Calculated properties

## BaLa$_2$Fe$_2$O$_7$ (I4/mmm, tetragonal)
r²SCAN+U results
volume per atom: 13 A^3/atom

## KCeS2 (R-3m)
r²SCAN+rVV10 results
volume per atom: 28 A^3/atom

## AgGaTeSe (I2$_1$2$_1$2$_1$, orthorhombic)
r²SCAN+rVV10 results
volume per atom: 27 A^3/atom

## Ba$_2$AlTaO$_6$ (Fm$\bar{3}$m, cubic)
DFT (r2SCAN) results
volume per atom: 13 A^3/atom

## PrBS$_3$ (Pna2$_1$, orthorhombic)
DFT (r2SCAN) results
volume per atom: 21 A^3/atom
lab value: volume = 20.19 Å³/atom (298 K, diffraction)

## Al$_2$HfO$_5$ (Cmcm, orthorhombic)
DFT (r2SCAN) results
volume per atom: 11 A^3/atom

## AuIrS$_2$ (R$\bar{3}$m, rhombohedral)
DFT (r2SCAN) results
volume per atom: 19 A^3/atom

## NaGeTaO$_5$ (C2/c, monoclinic)
DFT (r2SCAN) results
volume per atom: 13 A^3/atom
lab value: volume = 12.88 Å³/atom (295 K, diffraction)

## Ag2CdSnSe4 (I-42m)
r²SCAN+rVV10 results
volume per atom: 28 A^3/atom

## PdGaF$_6$ (P$\bar{1}$, triclinic)
DFT (r2SCAN) results
volume per atom: 12 A^3/atom

## Pb3Zr2TiO9 (Cm)
DFT (r2SCAN) results
volume per atom: 14 A^3/atom

## CdBe$_4$Te$_5$ (I$\bar{4}$m2, tetragonal)
r²SCAN+rVV10 results
volume per atom: 25 A^3/atom

## Sr2CuHfS5 (Cmc21)
DFT (r2SCAN) results
volume per atom: 22 A^3/atom

## Li$_2$Cu$_2$O(SO$_4$)$_2$ (P4$_2$, tetragonal)
DFT (r2SCAN) results
volume per atom: 12 A^3/atom

## RbGdO$_2$ (R$\bar{3}$m, rhombohedral)
DFT (r2SCAN) results
volume per atom: 18 A^3/atom
lab value: volume = 17.79 Å³/atom (diffraction)

## Ba2PrSbO6 (Fm-3m)
DFT (r2SCAN) results
volume per atom: 16 A^3/atom

## BaPd$_2$S$_4$ (P2$_1$/m, monoclinic)
DFT (r2SCAN) results
volume per atom: 22 A^3/atom

## Sc$_2$InS (R$\bar{3}$m, rhombohedral)
DFT (r2SCAN) results
volume per atom: 21 A^3/atom

## Rb$_2$NaCoF$_6$ (Immm, orthorhombic)
r²SCAN+U results
volume per atom: 15 A^3/atom

## MgSb$_2$O$_6$ (P4$_2$/mnm, tetragonal)
DFT (r2SCAN) results
volume per atom: 11 A^3/atom
lab value: volume = 10.97 Å³/atom (diffraction)

## Ba3Hf2ZrO9 (P-3m1)
DFT (r2SCAN) results
volume per atom: 15 A^3/atom

## ordered Ag$_2$Se$_{0.5}$S$_{0.5}$ (P4mm, tetragonal)
DFT (r2SCAN) results
volume per atom: 24 A^3/atom

## Ca$_3$C$_3$Cl$_2$ (Cmcm, orthorhombic)
DFT (r2SCAN) results
volume per atom: 18 A^3/atom

## CsAc$_3$F$_{10}$ (Fm$\bar{3}$m, cubic)
DFT (r2SCAN) results
volume per atom: 19 A^3/atom